DFT results

[DFT-r2SCAN] Sb4Sc5Se [I4/m]: density of states within about 0.4 eV of the Fermi level = 0.289 states/eV per atom
[DFT-HSE06] B2 InPd, Ca_Pd, on 1 of 16 sublattice sites: substitution energy = 1.70 eV
[DFT (LDA)] NbO4Rh [P2/c] (remark: doubtful: the gap is so narrow that the bands may be inverted): electron effective mass = 0.68 m_e
[SevenNet-0 (machine-learned potential)] Al4CuNiRu2 [I4mm]: volume = 13.0 Å³/atom
[DFT-HSE06] TiNb4C4 [I4/m], (001) surface, 4.4 Å film: density of states within about 0.2 eV of the Fermi level = 0.329 states/eV per atom
[r2SCAN+rVV10] Cr3Si4 [I4/mmm]: formation energy = -0.22 eV/atom
[DFT-PBEsol] RbAgO2 [Cmcm], (100) surface, 7.0 Å film: calculated smallest direct gap = 0.744 eV
[optPBE-vdW] C2F2N2SSeSn2 [Pmn21] (remark: doubtful): hole mass (harmonic mean over directions) = 1.527 m_e
[DFT-PBEsol] ordered Rb0.8K0.2H [R-3m], (11-20) surface, d_slab = 8.3 Å: electron affinity = 0.84 eV
[DFT-HSE06] P2-sodium cobalt oxide: calculated band gap = 4.07 eV
[r2SCAN+SOC] PtBi2 [Pnnm] (remark: doubtful): density of states within about 0.2 eV of the Fermi level = 0.392 states/eV per atom
[AK13] CsIO3 [Pmn21], S substituting for O (5-fold site), 1 in 18: calculated widest gap near the Fermi level = 3.639 eV, calculated gap between filled and empty levels = 3.639 eV [measured: undoped CsIO3 (R3m): band gap = 4.2 eV (powder)]
[TPSSh] KNaCdSnS4 [C2]: median energy of the optical transitions = 6.758 eV
[HSEsol+SOC] Ta3WMo2 [Cmmm], (100) surface, 11.5 Å film: density of states within about 0.2 eV of the Fermi level = 0.603 states/eV per atom
[DFT-HSE06] BiI6NaTl2 [R3], Br_I (site 1 of 2), on 1 of 18 sublattice sites: lattice constant a = 8.506 Å, lattice constant c = 21.45 Å, mean distance from the doped site to its 4 nearest neighbours = 3.177 Å, change in volume per atom = -0.950 %
[DFT (LDA)] ordered In0.5Ga0.5Te [I4/mcm], (101) surface, d_slab = 7.8 Å: calculated band gap = 0.28 eV
[DFT-HSE06] LaScNiS3 [P21/m], (010) surface, 5.6 Å film: calculated band gap = 0.36 eV
[DFT-PBEsol] CoNiSnZr [F-43m], Ir_Co, on 1 of 8 sublattice sites: density of states within about 0.4 eV of the Fermi level = 0.889 states/eV per atom
[DFT-PBEsol] Mo2CrRuN4 [P-3m1], (10-10) surface, 4.9 Å film: density of states within about 0.2 eV of the Fermi level = 0.708 states/eV per atom
[DFT-r2SCAN] CoRu3Ag6Cu6 [Pm] (remark: doubtful): energy of mixing from Co2Ag3Cu3 and Ru2Ag3Cu3 in the R-3m structure = -11.18 meV/atom
[DFT-r2SCAN] Sr2ScBiO6 [R-3] (remark: doubtful): hole mass (harmonic mean over directions) = 3.106 m_e
[MACE-MPA-0 (machine-learned potential)] aluminium orthovanadate [Cmcm]: bulk modulus = 105 GPa
[DFT-PBEsol] Ag8Al3 [C2/m], neutral Va_Ag (site 2 of 4), 33-atom supercell, Al-rich conditions: formation energy = 0.74 eV
[DFT-HSE06] CGa2Ti6 [P4/mmm], Ta_Ti (12-fold site), on 1 of 24 sublattice sites: density of states within about 0.4 eV of the Fermi level = 0.659 states/eV per atom